Simulation summary

formula & symmetry & case & method & result & experiment \\
\hline
Mn2AlB2 MAB phase & - & uniaxial strain ∥ [100]: +1% & DFT (PBEsol) & mean density of states in a window of roughly ±0.2 eV centred on EF 0.538 states/eV per atom; spin polarization P close to the Fermi level 20.62 %; maximum spin magnetic moment on a single atom 0.355 μ_B; strain energy 1.005 meV/atom; applied uniaxial stress (σ > 0 for tension) 3.725 GPa & unstrained Mn2AlB2 (Cmmm): ordered moment = 0.71 μB (for Mn, 1.6 K, neutron powder diffraction) \\
SbS & P-3m1 & - & PET-OMat-S+D3(BJ) (machine-learned potential) & volume 25 A^3/atom & - \\